Calculated properties

We ran PBE on the (10-11) surface of Rb2O (R-3m) (10.9 Å film) and found that its E_vac − E_CBM is 1.46 eV.

When a sheet of ScNbS4 (P2/m) (1 layer) is calculated with PBE+D3(BJ), the density of states within about 0.2 eV of the Fermi energy is 0.103 states/eV per atom.

We ran PBE on the (100) surface of orthorhombic NiGe (Pnma) (5.3 Å film) and found that its work function φ is 4.53 eV.

When Mg2ZnCd3SSe5 (P3m1) is calculated with r2SCAN+rVV10, the mean atomic volume is 26.0 Å³/atom.

When a neutral vacant W site (Va_W) in ordered Ta0.5Nb0.5WS4 (Imm2) (24-atom cell, from the pure elements) is calculated with r2SCAN (remark: doubtful: it includes the strain energy of another functional's geometry), the defect formation energy is 6.04 eV.

We ran HSE06 on the (100) surface of Ru2GaP (P21) (4.8 Å film) (remark: doubtful: the step to a band edge, which was taken from another method's bands, may not hold here) and found that its ionisation energy is 4.69 eV.

When a (001) slab of ordered Sn0.5Ge0.25Si0.25 (C2/m) (7.5 Å film, hydrogen-capped) is calculated with PBE, the surface energy γ relative to the bulk crystal and gas-phase H2 is 0.684 J/m2.

We ran optB88-vdW on a (110) slab of Ti2AgIn (P4mm) (4.6 Å film) and found that its density of states within about 0.2 eV of the Fermi energy is 1.456 states/eV per atom.

We ran PW91 on a (100) slab of beta-tin-type indium antimonide (I-4m2) (14.5 Å film) and found that its density of states within about 0.2 eV of the Fermi energy is 0.510 states/eV per atom.

When a (100) slab of BaTeS2 (P-421m) (14.4 Å film) is calculated with r2SCAN, the E_vac − E_CBM is 3.99 eV.

We ran PBE on Sc4InN5 (I4/m) and found that its static dielectric constant ε_0 is 47.2.

We ran r2SCAN on Sn substituting for In in In4Sb3As (P-43m) (6.25% Sn) and found that its computed electronic gap between occupied and empty levels is 0.000 eV.

We ran MS2 on zinc blende Si0.5Ge0.5 and found that its maximum phonon frequency at Γ (simulation cell) is 429.7 cm-1.

When a neutral vacant N site (Va_N) (next to 4 Sc and 2 Y) in YSc4N5 (C2/m) (30-atom cell, from the pure elements) is calculated with LDA (remark: doubtful: it includes the strain energy of another functional's geometry), the defect formation energy is 3.85 eV.

When a sheet of H2CdO2 (P-3m1) (2 layers) is calculated with rev-vdW-DF2, the vertical height h between the lowest and highest atoms is 8.814 Å and the mean interlayer distance is 4.644 Å.

When InF3 (R-3c) is calculated with MACE-MPA-0 (machine-learned potential), the mean atomic volume is 16.3 Å³/atom. Experimentally, it has a volume of 15.19 Å³/atom (diffraction).

We ran SCAN on ScIn2Ga3N6 (Cm) and found that its electron band mass is 0.16 mₑ.

When a sheet of CdSnI3Br (Cm) (1 layer) is calculated with rev-vdW-DF2 (remark: doubtful), the E_vac − E_CBM is 4.24 eV.

We ran PBE+U on CaCuO2 (P4/mmm) and found that its density of states within about 0.4 eV of the Fermi energy is 0.170 states/eV per atom.

We ran PBE on a (010) slab of HfTaSi (Amm2) (7.1 Å film) and found that its specific surface energy is 2.04 J/m2.

We ran PBE on MnCoSeTe (P3m1) and found that its unit cell dimension a is 3.977 Å, its cell length c is 5.461 Å, its density ρ is 7.115 g/cm3 and its average nearest-neighbor distance is 2.599 Å.

When Mn substituting for V in VWN2 (Imm2) (1 in 8) is calculated with r2SCAN, the substitution energy is 1.18 eV.

When the (110) surface of zinc-blende CdSe (F-43m) (8.6 Å film) is calculated with PET-OMat-S (machine-learned potential), the specific surface energy is 0.26 J/m2.

When a sheet of BiSb5Te9 (Cm) (2 layers) is calculated with HSEsol, the computed energy band gap is 0.72 eV.

When InGaAsP (I212121) is calculated with PBEsol+D3, the maximum phonon frequency at Γ (simulation cell) is 355.6 cm-1 and the mixing enthalpy with respect to P-4m2 InGaAs2 and P-4m2 InGaP2 is 2.156 meV/atom.

We ran r2SCAN on the (11-20) surface of HgZnSeTe (P3m1) (6.5 Å film) and found that its ionisation energy is 5.74 eV.

We ran PET-MAD-S 1.6 (machine-learned potential) on ordered Al0.25In0.25Ga0.5Sb0.25As0.75 (Pm) and found that its K_0 is 59 GPa.

We ran PBEsol on BaPbSn2S4 (C2/m) and found that its mean atomic volume is 26.4 Å³/atom.

When a neutral vacant Mo site (Va_Mo) (site 1 of 4) in ordered MoS1.25Te0.75 (P3m1) (36-atom cell) is calculated with r2SCAN+D3(BJ), the mean outward relaxation of the nearest neighbours around the defect is -0.016 Å and the maximum host-atom displacement is 0.215 Å.

We ran PBE on a (11-20) slab of TiAs (titanium arsenide) (P63/mmc) (5.5 Å film) and found that its specific surface energy is 1.38 J/m2.

When a Pd substitutional on Ag (Pd_Ag) (12-fold site) in Ag3Au2InSn2 (Pm) (16.7% Pd) is calculated with LAK (remark: doubtful), the density of states within about 0.4 eV of the Fermi energy is 0.328 states/eV per atom.

When a neutral vacant Si site (Va_Si) (next to 2 Mo, 5 Si and 3 W) in ordered W0.75Mo0.25Si2 (Pmmm) (24-atom cell) is calculated with PBE, the mean outward relaxation of the nearest neighbours around the defect is -0.022 Å and the maximum host-atom displacement is 0.124 Å.